Q: What does r²SCAN+rVV10 give for Cu2MgSiTe4 (I-4)?
A: The computed least direct gap is 0.98 eV.

Q: What does DFT-r2SCAN give for α-Ga4GeO8 (C2/m)?
A: The computed least direct gap is 3.08 eV.

Task: estimate the DFT-HSE06 result for CuCdVO4 (Cmcm).
Answer: computed least direct gap 2.43 eV

Task: estimate the r²SCANh result for sulvanite-type copper niobium selenide.
Answer: computed least direct gap 2.66 eV, computed band gap with spin-orbit coupling 2.13 eV, density 5.45 g/cm³ and energy above competing phases -117 meV/atom
When it is measured, the smallest direct gap is 2.45 eV (powder, optical absorption) and the band gap is 2.13 eV (optical).

Task: estimate the DFT-HSE06 result for AgZnInTe₃ (C222).
Answer: computed least direct gap 1.02 eV and computed band gap with spin-orbit coupling 0.79 eV

Task: estimate the DFT-HSE06 result for lead(II) zirconate (PbZrO₃) (Amm2).
Answer: computed least direct gap 3.99 eV

Q: What does HSEsol give for PbSn₃Te₄ (R3m) (spin-unpolarized)?
A: The computed least direct gap is 0.28 eV and the density is 6.99 g/cm³.

Q: What does DFT-HSE06 give for SmCuS₂ (P2₁/c) (remark: 4f levels left out)?
A: The computed least direct gap is 2.10 eV and the computed band gap with spin-orbit coupling is 2.09 eV.

Task: estimate the DFT-HSE06 result for ZrTi₂O₆ (P1).
Answer: computed least direct gap 4.38 eV

Q: What does DFT-HSE06 give for NaMgAs (P4/nmm)?
A: The computed least direct gap is 1.86 eV and the computed band gap with spin-orbit coupling is 1.76 eV.

Task: estimate the DFT-HSE06 result for ZnGa₄As₄S (R3m).
Answer: computed least direct gap 1.42 eV and computed band gap with spin-orbit coupling 1.30 eV

Task: estimate the DFT-HSE06 result for Bi₂TeS₂ (R3m).
Answer: computed least direct gap 1.00 eV

Q: What does DFT-HSE06 give for Cs₂CaH₄ (I4/mmm)?
A: The computed least direct gap is 4.09 eV and the computed band gap with spin-orbit coupling is 4.07 eV.

Task: estimate the HSE06+D3 result for CaGeI₄ (C2/m).
Answer: computed least direct gap 3.09 eV, computed band gap with spin-orbit coupling 2.83 eV, density 4.77 g/cm³ and energy above competing phases 7 meV/atom

Task: estimate the DFT-HSE06 result for Lu3B5O12 (Pmna).
Answer: computed least direct gap 7.25 eV, computed band gap with spin-orbit coupling 7.19 eV, density 7.07 g/cm³ and energy above competing phases 0 meV/atom

Task: estimate the DFT-HSE06 result for CdZn4S5 (R3m).
Answer: computed least direct gap 2.75 eV and computed band gap with spin-orbit coupling 2.72 eV
In experiments on CdZn4S5 (alloy, F-43m), the band gap is 3.25 eV (film, 190 nm, optical absorption).

Q: What does r²SCANh give for HfZr2N4 (Pnma)?
A: The computed least direct gap is 1.26 eV, the computed band gap with spin-orbit coupling is 1.18 eV, the density is 8.29 g/cm³ and the energy above competing phases is 80 meV/atom.

Task: estimate the DFT-HSE06 result for BaPbGeO4 (P212121).
Answer: computed least direct gap 4.81 eV and computed band gap with spin-orbit coupling 4.42 eV

Q: What does DFT-HSE06 give for Bi₁₁In₂₀MoSe₄₈ (P1)?
A: The computed least direct gap is 1.82 eV.

Task: estimate the DFT-HSE06 result for Ta2Pd3Se8 (Pbam).
Answer: computed least direct gap 1.30 eV and computed band gap with spin-orbit coupling 1.23 eV

Q: What does DFT-HSE06 give for Ba₁₂MnRu₃O₂₈ (P1)?
A: The computed least direct gap is 0.45 eV.

Task: estimate the DFT-HSE06 result for c-trizirconium tetranitride (I4̄3d).
Answer: computed least direct gap 1.56 eV, computed band gap with spin-orbit coupling 1.52 eV, density 7.16 g/cm³ and energy above competing phases 58 meV/atom
Experiment gives it a band gap of 1.6 eV (cubic (c-Zr3N4)) and a density of 7.15 g/cm³ (cubic (c-Zr3N4)).

Q: What does DFT-HSE06 give for Ni₅ZrO₄(BO₃)₂ (Pmc2₁)?
A: The computed least direct gap is 2.77 eV.

Q: What does DFT-HSE06 give for SrLuCuSe₃ (Cmcm)?
A: The computed least direct gap is 2.18 eV and the computed band gap with spin-orbit coupling is 1.83 eV.